{"compound": "ordered Ta0.5Nb0.5GeSi", "space_group": "Amm2", "method": "mBEEF", "cell volume per atom [Å^3/atom]": 15.1}
{"compound": "ordered BaGa1.5Al0.5", "space_group": "Cm", "method": "PBEsol", "cell volume per atom [Å^3/atom]": 26.4}
{"compound": "TaAuAl", "space_group": "P63/mmc", "method": "HSE12", "cell volume per atom [Å^3/atom]": 16.5}
{"compound": "RhPdZnAl", "space_group": "P4mm", "method": "r2SCAN", "cell volume per atom [Å^3/atom]": 13.6}
{"compound": "Ti4CuAl3", "space_group": "P3m1", "method": "EAM (force field)", "cell volume per atom [Å^3/atom]": 16.9}
{"compound": "In5AlP4Sb2", "space_group": "P3m1", "system": "+0.75% uniaxial strain along [1-100]", "method": "GAM", "cell volume per atom [Å^3/atom]": 29.0}
{"compound": "Ba2LaNbO6", "space_group": "R-3", "method": "PET-OMAD-S (machine-learned potential)", "cell volume per atom [Å^3/atom]": 16.1, "expt.": "Ba2LaNbO6 (C2/m): volume 16.10 Å³/atom (diffraction)"}
{"compound": "AgCuSi", "space_group": "P-6m2", "method": "HSE06", "cell volume per atom [Å^3/atom]": 14.9}
{"compound": "PbSnSeS", "space_group": "Pmm2", "system": "+3% (100) biaxial strain", "method": "LDA", "cell volume per atom [Å^3/atom]": 26.2}
{"compound": "ordered In0.8Ga0.2As0.8Sb0.2", "space_group": "R3m", "method": "PET-OMat-S (machine-learned potential)", "cell volume per atom [Å^3/atom]": 29.8}
{"compound": "Ba2MgB2O6", "space_group": "R-3m", "method": "SevenNet-l3i5+D3(BJ) (machine-learned potential)", "cell volume per atom [Å^3/atom]": 12.6, "expt.": "volume 12.38 Å³/atom (diffraction)"}
{"compound": "RbKCd2Cl4Br2", "space_group": "I4/mmm", "method": "HSE06", "cell volume per atom [Å^3/atom]": 30.2}
{"compound": "KAuI2", "space_group": "P63/mmc", "method": "PET-OMAD-S (machine-learned potential)", "cell volume per atom [Å^3/atom]": 54.3}
{"compound": "Ti2MoNi", "space_group": "P4/mmm", "method": "EAM (force field)", "cell volume per atom [Å^3/atom]": 15.5}
{"compound": "Ba2BiInS5", "space_group": "Cmc21", "method": "PBEsol", "cell volume per atom [Å^3/atom]": 26.5, "expt.": "volume 27.36 Å³/atom (293 K, diffraction)"}
{"compound": "Fr2MnI4Cl2", "space_group": "I4/mmm", "method": "HSE06", "cell volume per atom [Å^3/atom]": 41.7}
{"compound": "h-BN", "space_group": "P63/mmc", "method": "vdW-DF3-opt2", "cell volume per atom [Å^3/atom]": 8.9, "expt.": "volume 9.04 Å³/atom (diffraction)"}
{"compound": "MgZnHfO4", "space_group": "Cm", "method": "PBEsol+U", "cell volume per atom [Å^3/atom]": 12.6}
{"compound": "Cu2MgSiSeTe3", "space_group": "Cm", "method": "r2SCAN", "cell volume per atom [Å^3/atom]": 26.2}
{"compound": "YCr2SiP", "space_group": "I4mm", "method": "PBEsol", "remark": "not the ground state", "cell volume per atom [Å^3/atom]": 14.9}
{"compound": "InGaS2Te", "space_group": "Cc", "method": "SCAN+rVV10", "cell volume per atom [Å^3/atom]": 27.8}
{"compound": "Li2PdIn", "space_group": "F-43m", "method": "HISS", "cell volume per atom [Å^3/atom]": 16.2}
{"compound": "ordered Mg0.5Hg0.25Zn0.25Te", "space_group": "Pmm2", "method": "r2SCAN", "cell volume per atom [Å^3/atom]": 32.8}
{"compound": "RbZnI3", "space_group": "Cmc21", "method": "HSE06", "cell volume per atom [Å^3/atom]": 48.1}